First-principles data

Within PBE, Mo1 O12 W3 (Pmm2, orthorhombic) (-3% biaxial strain in the (001) plane) (remark: doubtful) is found to have an orientationally averaged effective hole mass (harmonic average) of 1.518 m_0.
Within PBEsol, Na1 Pb5 (P-42_1m, tetragonal) is found to have a D(E) averaged from about 0.4 eV below to about 0.4 eV above E_F of 0.421 states/eV per atom.
Within PBE, Al3 Fe1 La4 O12 (Im-3m, cubic) (+2.4% biaxial strain in the (001) plane, other dimensions held) is found to have a total magnetic moment per atom of 0.2 Bohr magnetons per atom.
cubic silver tantalate (on the lattice of KTaO3) was studied in HSE06@PBE, where its calculated E_g equals 3.3 eV.
Ge1 Hf1 O8 Si2 (P3m1, trigonal) was studied in PBEsol, where its m_e* equals 0.67 m_0.
Within LDA, Cl1 P1 Zn2 (P3m1, trigonal) is found to have a ΔH_f of -0.4 eV atom⁻¹.
Within r2SCAN, KH2PO3Te (Cm) (remark: doubtful: it includes the strain energy of another functional's geometry) is found to have a ΔH_f of -1.4 eV atom⁻¹.
Within HSE06@PBE, Ba1 O6 Pb1 Sn2 (Amm2, orthorhombic) (-0.8% biaxial strain in the (001) plane) is found to have a calculated E_g (direct) of 3.037 eV.
Within PBEsol, CaCoSi2O6 (C2/c) is found to have a volume per atom of 11 Å3/atom. Experiment gives it a volume of 11.09 Å³/atom (diffraction).
TaWS3Te (P3m1) was studied in PBEsol (remark: doubtful: it includes the strain energy of another functional's geometry), where its ΔH_f equals -0.8 eV atom⁻¹.
Within PET-MAD-S 1.6 (machine-learned potential), magnesium germanium nitride (MgGeN2) (P3m1, trigonal) (-1% biaxial strain in the (0001) plane) is found to have a strain energy E_s of 2.549 meV per atom and an average in-plane normal stress (+ tensile, − compressive) of -3.479 GPa.
Ba1 Br1 N1 Na2 (P4/mmm, tetragonal) was studied in PBEsol, where its D(E) averaged from about 0.2 eV below to about 0.2 eV above E_F equals 0.325 states/eV per atom, its VRH shear modulus G equals 21.07 GPa, its VRH Young's modulus equals 51.31 GPa, its elastic stiffness constant C11 equals 58.77 GPa, its elastic stiffness constant C12 equals 19.03 GPa and its elastic stiffness constant C13 equals 11.50 GPa.
Within optB86b-vdW, 1T-hafnium(IV) selenide (at 4 GPa) (remark: without LO-TO splitting) is found to have a maximum zone-center phonon frequency (no LO-TO splitting) of 228 1/cm.
Within PBE+U, B1 Fe1 O4 Pb1 (Pnma, orthorhombic) is found to have a ΔH_f of -2.1 eV atom⁻¹.
Within revPBE+D3(BJ), diindium trioxide (In2O3) (Pnma, orthorhombic) (remark: doubtful: it includes the strain energy of another functional's geometry) is found to have a structural energy difference relative to the R-3c form of 174.2 meV per atom.
Within MACE-MPA-0 (machine-learned potential), titanium orthosilicate (TiSiO4) (P2, monoclinic) (+1.2% biaxial strain in the (001) plane) is found to have a volume per atom of 16 Å3/atom.
Within PBE, MnZnSb2O7 (C2) (+1.6% uniaxial strain along [010]) is found to have a maximum distance from Sb to its first-shell neighbors of 2.086 Å and an average strain perpendicular to the loading direction of -0.504 %.
Within MACE-MPA-0 (machine-learned potential), Au1 Cu3 In2 (P-6m2, hexagonal) (remark: without LO-TO splitting) is found to have a maximum zone-center phonon frequency (no LO-TO splitting) of 180 1/cm.
YPbPI2 (P-6m2) (at 6 GPa) was studied in r2SCAN+rVV10, where its volume per atom equals 35 Å3/atom.
Co4 Mg1 O5 (R3m, rhombohedral) was studied in PBE, where its ΔH_f equals -1.1 eV atom⁻¹.
Within r2SCAN, S3 Se1 V1 W1 (P3m1, trigonal) is found to have a total magnetic moment per atom of 0.2 Bohr magnetons per atom.
Within LDA, O3 Sb1 Sc1 (R3m, rhombohedral) is found to have a m_e* of 0.63 m_0.
cubic diamond (carbon) was studied in optB86b-vdW (remark: without LO-TO splitting), where its maximum zone-center phonon frequency (no LO-TO splitting) equals 1292 1/cm. When C (Fd-3m) is measured, the highest zone-centre phonon is 1332 cm⁻¹ (diamond, single crystal, Raman).
Within PBE, open-framework elemental silicon (Si24) (at 2 GPa) is found to have a cell length a of 3.821 Å, a cell length b of 10.68 Å, a c-axis length of 12.62 Å, a ρ_calc of 2.172 g/cc, an average nearest-neighbor distance of 2.334 Å and a shortest Si–neighbor distance in the first coordination shell of 2.331 Å. In experiments on Si (Cmcm), a = 3.818, b = 10.692, c = 12.637 Å (powder X-ray diffraction, on the paper's own axes). In experiments on Si (Si24, Cmcm) at ambient pressure, the density is 2.163 g/cm³.